At the DFT (LDA) level, Pb7S3Se3Te [P1] shows a theoretical widest DOS gap near the Fermi level EF of 0.323 eV and a theoretical energy of the lowest unoccupied state relative to the highest occupied state of 0.323 eV.

According to DSH, trirutile-type Ta2MgO6 has a theoretical widest DOS gap near the Fermi level EF of 5.323 eV and a theoretical energy of the lowest unoccupied state relative to the highest occupied state of 5.323 eV. As measured, Ta2MgO6 (P42/mnm) has a band gap of 4.28 eV (absorption edge in optical transmission).

At the MACE-MPA-0+D3(BJ) (machine-learned potential) level, a neutral vacancy on the silver sublattice (VAg) (6-fold site) in Ag3CsBr6 [P1, #1] (30-atom supercell, referenced to the pure elements) shows a formation energy of 1.17 eV.

At the DFT (r2SCAN) level, In4HgAs4Se [R3m, #160] shows a formation enthalpy of -0.37 eV/atom.

According to DFT (r2SCAN), a cadmium substitutional on germanium (CdGe) in Zr3GeO8 [I-42m, #121] (sublattice concentration 1/4) has an a-axis lattice constant of 5.051 Å, a c of 10.51 Å, a ⟨d⟩ from the doped site to its 4 NNs of 2.103 Å and a change in average atomic volume of 1.590 %.

According to DFT-PBEsol, La2GdO3 [P-3m1, #164] has a C13 of 108.9 GPa, a C33 of 211.7 GPa, a C44 of 97.49 GPa, a maximum local spin moment of 6.771 μB, a Hill-averaged Poisson ratio of 0.270 and a speed of sound (longitudinal, polycrystalline) of 5.366 km/s.

At the PET-OMat-S (machine-learned potential) level, PtHf6Te2 [P-62m, #189] shows a C44 of 56.02 GPa, a Hill-averaged Poisson ratio of 0.390, a speed of sound (longitudinal, polycrystalline) of 3.391 km/s, a polycrystalline shear wave velocity of 1.441 km/s and a Debye temperature (elastic) of 174.7 K.

At the DFT-PBEsol level, a neutral Zn vacancy in Pt5Pd2Zn [C2/m] (32-atom cell, from the pure elements) shows a formation energy of 2.34 eV.

According to rVV10, Sb substituting for Se (site 2 of 3) in TaWSSe3 [P-3m1] (1 in 18) has a ΔE_sub of 1.91 eV.

According to DFT (r2SCAN), a (10-10) slab of Al2Ga3Y [P-3m1, #164] (15.7 Å thick) has a surface energy of 0.99 J m⁻².

At the hybrid DFT (HSE06) level, the (100) surface of InAl2As2Sb [I-4m2] (6.3 Å film) shows a surface energy of 0.68 J m⁻².

At the DFT (r2SCAN) level, a (1 1 0) slab of Ag2BaSiSe2Te2 [Fmm2, #42] (10.9 Å thick) shows a surface energy of 0.23 J m⁻².